1. ordered MnAs₃.₅P₀.₅ in No. 1: SevenNet-l3i5 (machine-learned potential) volume 18.7 Å³ per atom
2. half-Heusler NbIrSn, +1.6% biaxial strain in the (001) plane: optB86b-vdW volume 20.2 Å³ per atom
3. Zr₂Si in No. 140: HSE06 volume 19.3 Å³ per atom; vs experiment: volume = 19.29 Å³/atom (diffraction)
4. CaNiZn₄ in No. 187: r2SCAN volume 16.2 Å³ per atom